Q: What does PBE give for Ge2CSe6 (C222) (at 1.5 GPa)?
A: The computed bandgap is 0.00 eV.

Task: estimate the GW (G0W0@PBEsol) result for B3P2As (P3m1).
Answer: computed bandgap 1.66 eV

Task: estimate the r²SCAN result for GaB2P3 (P3m1).
Answer: computed bandgap 0.00 eV

Q: What does HSEsol give for a sheet of gallium selenide (GaSe) (-0.8% uniaxial strain along the shortest lattice vector)?
A: The computed bandgap is 3.06 eV.

Q: What does GW (G0W0@PBE) give for half-Heusler ZrCoBi?
A: The computed bandgap is 1.19 eV.

Task: estimate the PBEsol result for CuRh2O4 (Fd-3m) (+1.5% uniaxial strain along [110]).
Answer: computed bandgap 0.00 eV

Task: estimate the r²SCAN result for Sn2Si3Ge5 (Imm2) (-1.5% uniaxial strain along [010]).
Answer: computed bandgap 0.49 eV

Task: estimate the optB88-vdW result for PtCu2Al3 (Fmm2) (at p = 4.5 GPa).
Answer: computed bandgap 0.00 eV

Task: estimate the LAK result for Ga3AlO6 (R3).
Answer: computed bandgap 4.02 eV
In experiments on Al0.5Ga1.5O3 (alloy, monoclinic beta, C2/m), the band gap is 5.15 eV (film, XPS energy loss onset).

Task: estimate the PW91 result for CoPdPt2Ge2Si2 (I4mm) (+1.5% biaxial strain parallel to (001), zero out-of-plane strain).
Answer: computed bandgap 0.00 eV

Q: What does r²SCAN+rVV10 give for Cd2Si2As3I3 (Cm)?
A: The computed bandgap is 0.00 eV.

Task: estimate the GW (G0W0@PBEsol) result for magnesium silicon nitride (MgSiN2) (R3m).
Answer: computed bandgap 3.14 eV
Measurements on MgSiN2 (wurtzite-type superstructure, orthorhombic, Pna21) find a band gap of 5.6 eV (powder, X-ray absorption and emission spectroscopy).

Task: estimate the PBE result for KYZr2O6 (P4/mmm) (on the lattice of KLaZr2O6).
Answer: computed bandgap 2.64 eV

Task: estimate the WC result for Pb3Cd3STe5 (Pmmm).
Answer: computed bandgap 0.00 eV

Task: estimate the HSE06@PBE result for cubic antiperovskite Na3OCl (+2% biaxial strain parallel to (111), zero out-of-plane strain).
Answer: computed bandgap 3.52 eV

Q: What does optB86b-vdW give for MoWS2Se2 (P3m1)?
A: The computed bandgap is 0.62 eV.
As measured, MoWS2Se2 (alloy, P63/mmc) has an optical gap of 1.74 eV (nanostructure, UV-Vis absorbance).